Simulation summary

Task: estimate the r²SCAN, with independent particles result for Ta2W3Si10 [I4/mmm, #139] (gap: HSE06, wavelength: 365, period: 100, width: 28, height: 150).
Answer: Re(ñ) of the film at 365 nm 4.08 and k_film(365 nm) 2.43

Task: estimate the r²SCAN+rVV10 result for the (101) surface of ottemannite Sn2S3 [Pnma].
Answer: E_surf 0.29 J/m2

Q: What does r2SCAN give for Zn4BeO5 [Imm2, #44]?
A: The magnetization M is 0.00 μB per atom.

Q: What does PBEsol give for Zr2Ge [I4/mcm]?
A: The theoretical energy gap is 0.00 eV.

Q: What does r²SCAN+rVV10 give for In3BrCl3 [R3c, #161]?
A: The degree of current spin polarization (negative when minority-spin dominated) is 0.00 %, the root-mean-square band velocity at EF is 2.05 10⁵ m/s, the lowest intraband plasma frequency over all polarization directions is 1.20 eV, the resistivity scaling figure of merit ρ0 × λ is 53.9 10⁻¹⁶ Ω m², the ρλ along the best axis is 36.9 10⁻¹⁶ Ω m² and the product of bulk resistivity and mean free path along the least favourable axis is 70.2 10⁻¹⁶ Ω m².

Task: estimate the r²SCAN+rVV10 result for Hf3Te2 [I4/mmm].
Answer: elastic shear modulus 38 GPa and modulus of elasticity in tension 94 GPa

Q: What does r²SCAN+rVV10 give for a (10-10)-oriented WC-type ZrTe surface?
A: The E_surf is 1.50 J/m2.

Q: What does r2SCAN give for KPrCd2S4 [P-3m1, #164] (remark: 4f moments left out)?
A: The magnetization M is 0.00 μB per atom.

Task: estimate the r2SCAN result for Y4TaN5 [I4].
Answer: bulk modulus B0 167 GPa

As measured, BeH2 (amorphous) has a formation enthalpy of -19 kJ/mol.
Task: estimate the r2SCAN result for BeH2 [Cmce, #64].
Answer: formation energy per atom -0.07 eV/atom

Task: estimate the r2SCAN result for K3HTe [Pm-3m].
Answer: formation energy per atom -0.87 eV/atom

Q: What does r²SCAN+U give for TlMnAlO5 [Pbam, #55]?
A: The maximum magnetic moment on an individual atom is 2.58 Bohr magnetons, the μ0M is 0.00 T and the energy of the lowest non-ferromagnetic order relative to the ferromagnetic state is -9 meV per magnetic atom.

Q: What does r²SCAN+rVV10 give for Ti3AsSe2 [P-6m2, #187] (remark: the magnetic order is undecided)?
A: The maximum magnetic moment on an individual atom is 0.16 Bohr magnetons, the μ0M is 0.06 T, the magnitude of the spin polarisation of the Fermi-level density of states is 58 % and the energy of the lowest non-ferromagnetic order relative to the ferromagnetic state is 3 meV per magnetic atom.

Q: What does PBEsol give for LiCu2Si [Fm-3m, #225]?
A: The formation energy per atom is -0.25 eV/atom.

Task: estimate the isotropic Eliashberg theory in r²SCAN result for Zr3Al2 [P42/mnm, #136] (spin-orbit: if heavy).
Answer: Tc (iso. Eliashberg, r2SCAN, incl. any SOC correction) 8.1 K

Q: What does r²SCAN+rVV10 give for Fr4SeCl2 [Cmmm]?
A: The formation energy per atom is -1.72 eV/atom.

In experiments on SrTa2O6 (Pnma), the volume is 13.12 Å³/atom (diffraction).
Q: What does HSE06 give for SrTa2O6 [P-31m, #162]?
A: The cell volume per atom is 14.5 Å³/atom.

Q: What does r2SCAN give for the (112) surface of Dy2Ni2PbSb [P-4m2] (no spin)?
A: The E_surf is 1.27 J/m2.

Q: What does AMSET without the carriers' screening of phonons (r²SCAN's bands fitted to HSE06's, with spin-orbit coupling) give for Cd4Sb4AsP3 [C2, #5] (temperature: 600, bands: hse06, carriers: electrons, doping: 19)?
A: The n-type Seebeck coefficient S (10¹⁹ cm⁻³, 600 K, AMSET) is -397 μV/K, the AMSET power factor at 600 K and optimal electron doping is 34.2 μW/(cm K²), the peak n-type thermoelectric power factor S²σ at 600 K along the most favorable axis, from AMSET is 47.1 μW/(cm K²), the AMSET n-type PF_best/PF_worst at 600 K and the optimal doping for the best axis is 5.3 and the zT_max (n-type, 600 K, assumed κ_lat) is 0.85.

Q: What does PBEsol give for Sc4Si7 [P-6m2, #187] (wavelength: 633, thickness: 10)?
A: The b* component in CIE L*a*b* color space is 2, the C* is 2, the α_sol (flat surface) is 38 %, the luminous transmittance in daylight (10 nm film) is 17 %, the width of the photon-energy interval showing hyperbolic behaviour is 0.00 eV and the reflectance contrast between polarisations at 633 nm is 5 points.

Task: estimate the r²SCAN+rVV10 result for RbBaSb [P63/mmc].
Answer: bulk modulus B0 25 GPa

Task: estimate the r²SCAN+U result for Mg9Fe3Al8Si12O48 [C2, #5].
Answer: formation energy per atom -3.08 eV/atom

Task: estimate the r2SCAN result for PbNd3Sn3TaO14 [P21, #4] (remark: 4f moments left out).
Answer: magnetization M 0.00 μB per atom

Task: estimate the r²SCAN+rVV10 result for Cs3K2SnP3 [P21/c, #14].
Answer: bulk modulus B0 22 GPa